- AgCo2Nb (space group Fm-3m): LAK atomic volume 14 Å3/atom
- Ag3FO4S (space group P-43m): r²SCAN atomic volume 14 Å3/atom
- Pb3S2Se4Zn3 (space group Cm): r²SCAN atomic volume 29 Å3/atom
- Ti3Mo2Al (space group P4/mmm): optB88-vdW atomic volume 16 Å3/atom
- Au3NaTe4Zr (space group P-42m), biaxially strained by -1.2% in the (100) plane: PET-MAD-S 1.6 (machine-learned potential) atomic volume 31 Å3/atom
- S2W (space group P-6m2): rev-vdW-DF2 atomic volume 20 Å3/atom [lab value: S2W (R3m): volume 17.74 Å³/atom (diffraction)]
- AgGaS2 (space group R-3m): SCAN0 atomic volume 20 Å3/atom [lab value: AgGaS2 (I-42d): volume 21.15 Å³/atom (diffraction)]
- Pt4Ni3PdAu4Al4 (space group I4mm): PET-OMat-S (machine-learned potential) atomic volume 15 Å3/atom
- O3-CrLiO2: r²SCAN (remark: not the ground state) atomic volume 9 Å3/atom [lab value: volume 8.76 Å³/atom (diffraction)]
- Hf3MoS5Te3 (space group P3m1): rev-vdW-DF2 atomic volume 23 Å3/atom
- C18H14O2Se2 (space group P-1): r2SCAN+rVV10 atomic volume 11 Å3/atom
- AgAl4Cu3O8 (space group R-3m): SevenNet-0 (machine-learned potential) atomic volume 11 Å3/atom
- AlLa2NiO6 (space group R-3): r²SCAN atomic volume 11 Å3/atom
- PbSeTe2Zn2 (space group P3m1): GGA-PBEsol atomic volume 30 Å3/atom
- VIr7 (space group P-6m2): GGA-PBEsol atomic volume 14 Å3/atom
- AsFO (space group P2_1/c): vdW-DF3-opt2 atomic volume 16 Å3/atom